Computed values

MACE-MPA-0 (machine-learned potential) predicts that TaNb2CN2 (space group Immm) has a mean atomic volume of 11.1 A^3/atom. GGA-PBE gives wurtzite indium(III) antimonide (space group P63mc, No. 186) (ε_biax = +3.6% in the (11-20) plane) a mean atomic volume of 37.9 A^3/atom. As measured, unstrained InSb (F-43m) has a volume of 34.12 Å³/atom (diffraction). GGA-PBEsol predicts that CuAu-ordered Ga2AsP (space group P-4m2) (-3% biaxial strain in the (001) plane) has a mean atomic volume of 20.6 A^3/atom. PBE+U gives Cd3Mn2O5 (space group P-1, No. 2) a mean atomic volume of 12.8 A^3/atom.